First-principles data

Crystal, Symmetry, Case, Theory, Result, lab value
NaGe2N3, Cmc21, -, DFT (r2SCAN), bulk modulus 152 GPa, -
NiAs-type vanadium monotelluride, P63/mmc, -, DFT (r2SCAN), volume 23 Å³ per atom, volume 20.61 Å³/atom (diffraction)
Sr2Sc2(B2O5)(BO3)2, P-1, -, DD-r2SCANH with spin-orbit coupling, theoretical band gap 8.3 eV, -
Li5MnO4, Aea2, -, DFT (r2SCAN), theoretical least direct gap 1.35 eV, -
CdGa4Sb4S, R3m, -, r2SCAN+rVV10, magnetic moment 0.0 μB per atom, -
P3N3Br6, R3m, -, r2SCAN+D4, magnetic moment 0.0 μB per atom, -
Li2NiGe, R-3m, -, derived from the RPA on formation and cohesion (on PBEsol's orbitals), formation energy per Li atom by the RPA -0.74 eV, -
Li2PdI6, P-31m, -, hybrid DFT (HSE06), theoretical band gap 0.5 eV, -
UTeO6, R-3, -, DFT (r2SCAN), formation energy -2.1 eV per atom, -
Na4Cu2S3, Cm, -, hybrid DFT (HSE06), theoretical least direct gap 2.78 eV, -
YCo13, Fm-3c, -, DFT (r2SCAN), density 8.26 g/cm³; energy above competing phases 18 meV/atom; cohesive energy 4.71 eV/atom; states at Fermi level 0.81 per eV per atom, -
silver metaniobate (AgNbO3), R3, ISPIN = 1, DFT (r2SCAN), volume 12 Å³ per atom, "AgNbO3 (Pbcm): volume 12.15 Å³/atom (292 K, diffraction)"
Sc2BC2, I4/mmm, -, DFT (r2SCAN), density 3.49 g/cm³; energy above competing phases -21 meV/atom; states at Fermi level 0.35 per eV per atom, -
Ac2Ir2In, C2/c, -, DFT (r2SCAN), density 12.33 g/cm³; cohesive energy 5.44 eV/atom; states at Fermi level 0.598 per eV per atom, -
Rb3U2Cl9, R-3c, -, r2SCAN+rVV10, volume 31 Å³ per atom, -
K2Nb2MoO9, P1, -, DFT (r2SCAN), formation energy -2.5 eV per atom, -
KPt2S3, R-3m, -, hybrid DFT (HSE06), theoretical band gap 2.1 eV, -
Na2Pd2In, C2/c, -, DFT (r2SCAN), density 5.60 g/cm³; cohesive energy 2.82 eV/atom; states at Fermi level 0.34 per eV per atom, -
Li2ThN2, P-3m1, -, hybrid DFT (HSE06), theoretical least direct gap 3.46 eV, -
ThSCl2, Pnma, ISPIN = 1, r2SCAN+D4, density 5.77 g/cm³, -
CsRb3O2, R-3m, -, hybrid DFT (HSE06), theoretical band gap 1.5 eV, -
SrAg4Sb2, R-3m, -, DFT (r2SCAN), volume 24 Å³ per atom, "volume 23.19 Å³/atom (295 K, diffraction)"
stannous sulfide (SnS), P213, -, DFT (r2SCAN), density 4.53 g/cm³; cohesive energy 3.56 eV/atom, "SnS (Pnma): cohesive energy 682 kJ/mol, or 3.53 eV per atom (heats of formation); SnS (orthorhombic, Pnma): density 5.2 g/cm³"
Ce2RhPt4Si3, Ibam, -, DFT (r2SCAN), volume 18 Å³ per atom, -
CrV2AsSe2, Cmcm, -, DFT (r2SCAN), largest atomic moment 2.89 μB; magnetisation 0.00 T; size of the spin polarisation at Fermi level 0.0 %; lead of parallel spins over the best other order -126 meV per magnetic atom, -
lanthanum vanadium trioxide (LaVO3), C2/c, -, r2SCAN+U+rVV10, largest atomic moment 1.45 μB; magnetisation 0.00 T; lead of parallel spins over the best other order -27 meV per magnetic atom, "LaVO3 (distorted perovskite, Pnma): ordered moment 1.3 μB (for V, neutron scattering)"
Ca2LuRuO6, Pna21, -, DFT (r2SCAN), magnetic moment 0.0 μB per atom, -
gamma-titanium monohydride, P42/mmc, -, DFT-PBE, bulk modulus 128 GPa, -
Cr2Pt4Ge, I4/mmm, -, DFT-PBE, density 14.57 g/cm³; energy above competing phases 14 meV/atom; cohesive energy 5.22 eV/atom; states at Fermi level 0.71 per eV per atom, -
ThCoSbAs, P4/nmm, -, DFT-PBE, volume 22 Å³ per atom, -
Be6Nb2VN9, P1, -, DFT (r2SCAN), volume 9 Å³ per atom, -
Fe2VO5, C2/c, -, r2SCAN+U, energy above competing phases 49 meV/atom, -